Simulation summary

Ta₃Nb₂VAsP₅ (Cm) was studied in MACE-MPA-0 (machine-learned potential), where its K_0 equals 201 GPa.
A nanosheet of 1T-TiSe₂ (P-3m1) (1L) was studied in r2SCAN+D3(BJ)-ATM, where its cleavage energy E_cl equals 0.3 J m-2.
Within PBEsol, the SnO₂(10-10) surface (P3₁21) (slab thickness = 7.6 Å) is found to have a valence band maximum below the vacuum level of 7.0 eV. In experiments on SnO2 (P42/mnm), the ionisation energy is 7.9 eV.
The Bi(Sn) defect in Sn₃Ge₃N₈ (P-6) (1/6 substitution) was studied in PBEsol, where its energy of substitution equals 2.7 eV.
Within PBE, the ZrGeO₄(001) surface (I4₁/a) (slab thickness = 10.5 Å) (remark: doubtful: it includes the strain energy of another functional's geometry) is found to have a surface energy per unit area of 0.8 J m-2.
The S(Se)⁰ defect (site 1 of 2) in Ga₂SeS (P3m1) (32-atom cell, μ_i = μ_i(pure element)) was studied in PET-MAD-S 1.6+D3(BJ) (machine-learned potential), where its formation energy E_f equals -0.3 eV.
A neutral W vacancy in CsNbWO6 (Imma) (36-atom cell, from the pure elements) was studied in vdW-DF-cx (remark: doubtful: it includes the strain energy of another functional's geometry), where its formation energy E_f equals 18.4 eV.
Within LDA, the HfTiTaN₃(11-20) surface (P3m1) (slab thickness = 9.2 Å) is found to have a surface energy per unit area of 2.9 J m-2.
Within RPBE, the BeZnSe₂(11-20) surface (P3m1) (slab thickness = 5.8 Å) is found to have a valence band maximum below the vacuum level of 5.9 eV.
SnSi₃ (Fmm2) was studied in PET-MAD-S 1.6 (machine-learned potential), where its V/N equals 25 Å³ per atom.
Within PBEsol, the hexagonal HfB₂(11-20) surface (slab thickness = 4.7 Å) is found to have a surface energy per unit area of 3.8 J m-2.
NiP (Pbca) was studied in RPBE, where its D(E) averaged from about 0.4 eV below to about 0.4 eV above E_F equals 0.373 states/eV per atom.
Within r2SCAN, the Mg(Zr)⁰ defect in MgCu₂ZrC₂ (P4/mmm) (24 atoms/cell) is found to have a D(E) averaged from about 0.4 eV below to about 0.4 eV above E_F of 0.401 states/eV per atom.
the ferroelectric LiTaO₃(11-20) surface (R3c) (slab thickness = 5.1 Å) was studied in PW91 (remark: doubtful: it includes the strain energy of another functional's geometry), where its surface energy per unit area equals 1.0 J m-2.
Within r2SCAN, a neutral O vacancy in TiO2-II (Pbcn) (24-atom cell, O-rich) is found to have a formation energy E_f of 5.9 eV.
Within r2SCAN, the InBAlAs₃(100) surface (Imm2) (slab thickness = 3.8 Å) is found to have a valence band maximum below the vacuum level of 4.7 eV.
the rutile-type SiO₂(110) surface (slab thickness = 8.9 Å) was studied in HSE06@PBE, where its computed direct band gap equals 5.434 eV. Experiment gives bulk SiO2 (P42/mnm) an optical gap of 8.75 eV (single crystal, 290 K, optical absorption threshold).
The Bi(Se) defect in WSSe (P-6m2) (1/8 substitution) was studied in HSE06, where its computed maximum gap around the Fermi energy equals 0.605 eV and its computed HOMO-LUMO gap equals 0.000 eV. Experimentally, WSSe (P3m1) has an optical gap of 1.89 eV (film, 1 layer, 4 K, reflectance contrast and photoluminescence).
Within r2SCAN, a nanosheet of NbWS₂Se₂ (remark: doubtful) is found to have an E_vac − E_F of 5.9 eV.
Within PBEsol, VNbO4 (P21/c) is found to have a D(E) averaged from about 0.4 eV below to about 0.4 eV above E_F of 0.442 states/eV per atom, a spin polarization P close to the Fermi level of 70.44 % and a highest spin magnetic moment among all atomic sites of 1.297 μ_B.
Within PBE, Li₃PS₄ (Fmm2) (ε_biaxial = -0.75%, strain plane (110) in the ordered-cell basis) is found to have a lattice parameter along the a axis of 7.837 Å, a lattice constant b of 7.992 Å and a lattice constant c of 10.12 Å.
A sheet of VCrBr5Cl was studied in HSE06 (remark: doubtful: it includes the strain energy of another functional's geometry), where its ΔE_mix vs. isostructural 2D VCrCl₆ and 2D VCrBr₆ equals -62.79 meV/atom.
VTaNbC₃ (Imm2) was studied in LDA (remark: doubtful: it includes the strain energy of another functional's geometry), where its E_f equals -0.6 eV per atom.
A sheet of In2SeS was studied in HSE06@PBE (remark: doubtful), where its valence band maximum below the vacuum level equals 6.6 eV.
S substituting for N in MoN (P63/mmc) (1 in 16) was studied in LDA (remark: doubtful: it includes the strain energy of another functional's geometry), where its energy of substitution equals 2.3 eV.
Within r2SCAN, the (11-20) surface of GaAl2AsSb2 (P3m1) (8.6 Å film) is found to have a computed E_gap of 1.1 eV.
Within HSEsol, the NaCl-type YbS(001) surface (slab thickness = 8.5 Å) (remark: 4f levels left out) is found to have a computed direct band gap of 3.036 eV.
Within LDA, CdHgSSe (P3m1) is found to have a K_0 of 63 GPa.
Cu3ZrZn2 (P-3m1) was studied in SevenNet-0 (machine-learned potential), where its K_0 equals 122 GPa.
Hf₂CN (P4/mmm) was studied in SevenNet-0 (machine-learned potential), where its V/N equals 12 Å³ per atom.
the WMoSi₄(100) surface (C2/m) (slab thickness = 3.9 Å) was studied in PBEsol, where its computed E_gap equals 0.0 eV.
Within HSE06@PBE, HfSSe (P2₁/m) is found to have a computed E_gap of 1.3 eV.